Calculated properties

## Al2PSb in P-4m2, at 4 GPa
PBE+D3 results
calculated lowest direct band-gap energy E_dir: 0.569 eV

## fluorite-type BaCl2
DFT (LDA) results
mean atomic volume: 30.3 Å³/atom
experiment: volume = 32.95 Å³/atom (diffraction)

## Ti2HfC3 in P-3m1
SevenNet-0 (machine-learned potential) results
softest optical mode frequency at q = 0 (negative if unstable): 131.9 cm^-1

## HfTa3C4 in Pm-3m
DFT-PBE results
density of states within about 0.2 eV of the Fermi energy: 0.287 states/eV per atom

## Al2TiTa in P4/mmm, 1 + 1 superlattice
DFT-PBEsol results
density of states within about 0.4 eV of the Fermi energy: 0.678 states/eV per atom
Voigt–Reuss–Hill shear modulus: 70.51 GPa
VRH Young's modulus: 181.5 GPa
C11: 287.9 GPa
C12: 52.56 GPa
C13: 98.19 GPa

## ZrWN in P3m1
DFT-PBEsol results
density: 11.67 g/cm3
average nearest-neighbour interatomic distance: 2.153 angstrom
lattice constant a: 3.131 angstrom
c: 4.843 angstrom
⟨d⟩ from the Zr site to its 3 NNs: 2.226 angstrom

## Ti2AlN in P63/mmc, +2.4% biaxial strain in the (0001) plane, other dimensions held
DFT-r2SCAN results
density of states within about 0.2 eV of the Fermi energy: 0.475 states/eV per atom
energy relative to the unstrained structure: 17.85 meV/atom
mean in-plane stress (negative in compression): 8.767 GPa

## MoNbCSi in P3m1
DFT-PBEsol results
density: 7.339 g/cm3
average nearest-neighbour interatomic distance: 2.291 angstrom
lattice constant a: 2.974 angstrom
c: 6.763 angstrom
⟨d⟩ from the Nb site to its 3 NNs: 2.257 angstrom

## Zr2HfN3 in I4/mmm
DFT (LDA) results
formation energy from the elements: -2.19 eV/atom

## Sn2CaSb2 in P-3m1, on the lattice of CaZn2Sb2
rev-vdW-DF2 results
density of states within about 0.2 eV of the Fermi energy: 0.487 states/eV per atom

## Ga3PSb2 in Imm2
PET-OMAD-S (machine-learned potential) results
remark: without LO-TO splitting
ω_max(Γ): 340 cm^-1

## ScCo2Si2 in I4/mmm
DFT-PBEsol results
bulk modulus B: 172 GPa

## InAl in P4/mmm
PET-OMAD-S (machine-learned potential) results
mean atomic volume: 21.1 Å³/atom

## Be2C in Fm-3m, +0.8% biaxial strain in the (001) plane
HSE06@PBE results
calculated lowest direct band-gap energy E_dir: 4.934 eV

## AgIr3 in Pm-3m
DFT (LDA) results
mean atomic volume: 14.3 Å³/atom

## AlBaGeH in P3m1, -2% biaxial strain in the (0001) plane
DFT-PBEsol results
vt (polycrystal): 2.905 km s⁻¹
Debye temperature from elastic constants: 351.0 K

## GeSi3 in Fmm2, +2% uniaxial strain along [100]
DFT-r2SCAN results
energy relative to the unstrained structure: 4.488 meV/atom
uniaxial stress (+ tensile, − compressive): 3.299 GPa

## AlRu2Nb in Fm-3m, at 6 GPa
PET-OMAD-S (machine-learned potential) results
longitudinal sound speed in the polycrystalline material: 6.753 km s⁻¹
vt (polycrystal): 3.754 km s⁻¹
Debye temperature from elastic constants: 516.5 K

## cubic BAs in F-43m, +0.75% biaxial strain in the (001) plane
GFN1-xTB (tight binding) results
mean atomic volume: 13.2 Å³/atom
experiment: unstrained BAs (F-43m): volume = 13.63 Å³/atom (diffraction)

## zinc-blende CdTe in F-43m, at 2 GPa
DFT-PBEsol results
lattice constant a: 6.400 angstrom
density: 6.082 g/cm3
average nearest-neighbour interatomic distance: 2.771 angstrom
shortest Te–neighbor distance in the first coordination shell: 2.771 angstrom
longest center-to-vertex distance in the Te coordination polyhedron: 2.771 angstrom
ΔV/V0: -4.246 %
experiment: CdTe (F-43m) at ambient pressure: a = 6.481 Å, density = 5.86 g/cm³ (300 K)

## cubic ZnS, -1.5% biaxial strain in the (001) plane
DFT-PBEsol results
remark: without LO-TO splitting
ω_max(Γ): 289 cm^-1
experiment: unstrained ZnS (F-43m): highest zone-centre phonon = 278 cm⁻¹ (at 16 K, by Raman scattering)

## NiCuAl3 in P3m1
PW91 results
mean atomic volume: 14.5 Å³/atom

## beta-cristobalite SiO2 in I-42d, at 8 GPa
DFT-PBEsol results
Voigt–Reuss–Hill shear modulus: 31.88 GPa
VRH Young's modulus: 79.17 GPa
C11: 89.97 GPa
C12: -0.81 GPa
C13: 58.87 GPa
experiment: SiO2 (amorphous, fused silica) at ambient pressure: shear modulus = 31.2 GPa (listed as c44 of the isotropic solid); SiO2 (amorphous, vitreous silica) at ambient pressure: Young's modulus = 72 GPa

## HfSiSe in P4/nmm
DFT (LDA) results
formation energy from the elements: -1.11 eV/atom